Computed values

[r²SCAN+rVV10] PbZrO4 in P-42_1m, No. 113: D_calc = 8.17 g/cc, energy of cohesion = 5.77 eV/atom
[HSE06] ZnAlSbTe in Pmn2_1, No. 31: calculated smallest direct gap = 2.13 eV
[r²SCAN, static, by perturbation theory] Cu2SiS3 in Cmc21: max. static d_eff (all polarizations parallel) = 9.26 pm/V, static Kurtz–Perry effective NLO coefficient dKP = 5.21 pm/V
[r2SCAN] Nd2Ta3Si4 in P2_1/c, No. 14: intrinsic resistivity at 300 K = 69.7 μΩ·cm
[r²SCAN+rVV10] BaSnSb2 in P2_1/m, No. 11: D_calc = 6.05 g/cc, signed distance to the hull of all other phases (positive above) = 16 meV atom⁻¹, energy of cohesion = 3.49 eV/atom, total density of states (TDOS) at EF = 0.04 per eV per atom
[r2SCAN] Cu2Ag3 in P4/nmm, No. 129, (110) face: work function = 4.37 eV
[r2SCAN] CdGa4As4S in R3m, (11-26) surface (remark: may be polar): surface formation energy = 0.89 J m⁻²
[HSE06] wurtzite CdTe in P63mc: calculated smallest direct gap = 1.61 eV [measured: CdTe (P63mc): band gap 1.47 eV (film, UV-Vis absorption)]
[r²SCAN+rVV10] ordered Mg0.8Zn0.2S in R3m, No. 160: D_calc = 2.45 g/cc, signed distance to the hull of all other phases (positive above) = 57 meV atom⁻¹, energy of cohesion = 3.93 eV/atom
[r2SCAN] MgIn2O4 in Pnma, No. 62: E_f = -2.01 eV/atom
[Boltzmann equation in r²SCAN] Ti8O13 in R-3: fraction of the phonon thermal conductivity carried by interband tunneling at 300 K (r2SCAN BTE) = 26.81 %, highest-to-lowest directional ratio of lattice thermal conductivity κl at 300 K obtained by solving the BTE with r2SCAN force constants = 1.13, smallest principal value of the lattice thermal conductivity tensor at 300 K from the Boltzmann transport equation with r²SCAN = 2.48 W/mK, mean relative phonon linewidth at 300 K (r2SCAN) = 4.5 %, average lattice thermal conductivity at 300 K (r2SCAN) = 2.59 W/mK
[r2SCAN] CeIr2P2 in P4/nmm, No. 129: shear modulus = 94 GPa, elastic modulus (E) = 241 GPa